With RPBE, we obtain for tetragonal BaGe₂P₂ (I4/mmm) a DOS within ~0.2 eV of EF of 0.374 states/eV per atom. Calculations on L21 YAu₂In with PBEsol yield a calculated band gap Eg of 0.00 eV. Calculations on monoclinic GeHf₂O₆ (C2) (under biaxial strain of +2.4% in the (100) plane) with SevenNet-l3i5 (machine-learned potential) yield a strain energy of 2.706 meV per atom and a mean in-plane normal stress in the tension-positive convention of 0.904 GPa. Calculations on NaLiFe2P2 (P4mm) (+0.5% biaxial strain in the (001) plane) with PBE yield a DOS within ~0.2 eV of EF of 0.437 states/eV per atom. Calculations on tetragonal Pb₂BiTaO₆ (P4/mmm) (at 3 gigapascals) with PBE yield a unit cell dimension a of 4.233 angstrom, a cell parameter along the c axis of 8.513 angstrom, a volumetric mass density of 9.802 g/cm³, an average distance from each atom to its closest neighbor of 2.231 angstrom, a d_min(O–first shell) of 1.937 angstrom and a distance from O to its farthest first-shell neighbor of 2.116 angstrom. Calculations on tetragonal germanium (P4₃2₁2) with r²SCAN yield a calculated band gap Eg of 0.55 eV. With r²SCAN, we obtain for rhombohedral LaBi₂FeO₆ (R3) (remark: doubtful) an electron band mass of 4.13 m₀. With WC, we obtain for tetragonal Ba₂Sb (I4/mmm) a DOS within ~0.2 eV of EF of 0.614 states/eV per atom. With r²SCAN, we obtain for tetragonal RuCoSi₄ (P4/mmm) a heat of formation of -0.35 eV/atom. With LDA, we obtain for stishovite (silica) a V/N of 7.7 Å^3/atom. Measurements on it find a volume of 7.75 Å³/atom (diffraction). With SevenNet-l3i5 (machine-learned potential), we obtain for orthorhombic In₂GaAs₃ (Imm2) (under biaxial strain of +2% in the (001) plane, other dimensions fixed) a frequency of the lowest Γ-point optical mode (negative values denote imaginary frequencies) of 59.14 1/cm. Calculations on a two-dimensional structure of InGaSSe with PBEsol (remark: doubtful) yield an electron affinity of 4.43 eV.